Calculated properties

spiroffite-type Co2Te3O8 by r²SCAN+rVV10 -> bulk modulus B_0 60 GPa [measured: bulk modulus = 40 GPa (powder, synchrotron X-ray diffraction in neon)]
KHoW2O8 (#15) by HSE06 (remark: 4f levels left out) -> calculated smallest direct gap 5.25 eV, calculated E_gap with SO coupling 5.16 eV